Calculated properties

| Compound | Space group | Case | Method | Remark | Result | experiment |
|---|---|---|---|---|---|---|
| Fe5CuSe8 | F-43m | - | MVS | doubtful: the run may have ended in a false, metastable or unconverged electronic or spin state | largest spin moment on one atom 2.590 μB | - |
| In2AgCoNi2 | Amm2 | at the lattice parameters of Ni2AuAgIn2 | r2SCAN | - | largest spin moment on one atom 2.224 μB | - |
| GaInMo2O8 | Imm2 | at 2.5 GPa | HSE06 | - | largest spin moment on one atom 1.052 μB | - |
| IrRuNb2O8 | Imm2 | +1% isotropic strain within the (001) plane | r2SCAN+SOC | - | largest spin moment on one atom 0.718 μB; largest orbital moment on one atom, in size 0.043 μB | - |
| wolframite-type manganese(II) molybdate | P2/c | -1.5% isotropic strain within the (001) plane | PBEsol+U | - | largest spin moment on one atom 4.449 μB | - |
| AlCuFe | P4/nmm | +−+− spin arrangement | PBEsol | - | largest spin moment on one atom 0.729 μB; density of states within about 0.4 eV of the Fermi level 1.032 states/eV per atom | - |
| MnPdSeS3 | Cm | +1.6% uniaxial strain along [010] | PBEsol+SOC | - | largest spin moment on one atom 2.822 μB; largest orbital moment on one atom, in size 0.009 μB | - |
| MnBa3O4 | R-3c | - | PBEsol | - | largest spin moment on one atom 2.584 μB | - |
| alpha-TiCl3 | R-3 | - | HSE06 | - | largest spin moment on one atom 0.886 μB | - |
| In2CoSc3 | P4/mmm | at 5 GPa | WC | doubtful | largest spin moment on one atom 0.603 μB | - |
| AgNiBa4O8 | Cmmm | - | HSE06 | - | largest spin moment on one atom 0.136 μB | - |
| MoSbF6 | R-3 | - | r2SCAN50 | - | largest spin moment on one atom 2.667 μB; median energy of the optical transitions 14.35 eV | - |
| OsAs6O12 | R-3 | - | HSE06+D3(BJ) | - | largest spin moment on one atom 1.558 μB | - |
| V2Bi3ScO9 | C2/m | - | HISS | - | largest spin moment on one atom 1.141 μB | - |
| Ga5Tb3O12 garnet | - | - | PBEsol | - | largest spin moment on one atom 5.852 μB | - |
| Al3Co3Nb2TaLi3 | Imm2 | Imm2-type order, 33% pairs of dissimilar atoms | TASK | doubtful | largest spin moment on one atom 0.000 μB | - |
| CrRuIrGa | R3m | +2% uniaxial strain along [1-100], other dimensions held | HSEsol | - | largest spin moment on one atom 2.692 μB | - |
| BiZrEr | P4/nmm | - | r2SCAN+SOC | - | largest spin moment on one atom 2.529 μB; largest orbital moment on one atom, in size 1.964 μB | - |
| IrBa3O6 | C2/m | - | HSE06 | - | largest spin moment on one atom 1.721 μB | - |
| WMn3O6 | R-3 | -1% uniaxial deformation along [11-20] | r2SCAN | not the ground state | largest spin moment on one atom 4.493 μB; energy relative to the unstrained cell 0.526 meV/atom; uniaxial stress, positive in tension -1.313 GPa | unstrained WMn3O6 (Ni3TeO6-type, R3): ordered moment 4.4 μB (for Mn, 5 K, neutron powder diffraction) |
| MoPbF6 | P312 | +1.5% uniaxial deformation along [0001] | HSE06 | - | largest spin moment on one atom 1.730 μB; energy relative to the unstrained cell 0.387 meV/atom; uniaxial stress, positive in tension 0.502 GPa | - |
| schneiderhöhnite (Fe4As5O13) | - | - | r2SCAN | not the ground state | largest spin moment on one atom 4.019 μB | - |
| FeSc3O6 | Cmc2_1 | opposite spins on successive (001) layers | r2SCAN | - | largest spin moment on one atom 3.928 μB; energy relative to the ferromagnetic start -6.79 meV per Fe atom | - |
| FeLa2LiO6 | R-3 | +1.5% uniaxial deformation along [0001] | HLE17 | not the ground state | largest spin moment on one atom 2.669 μB | - |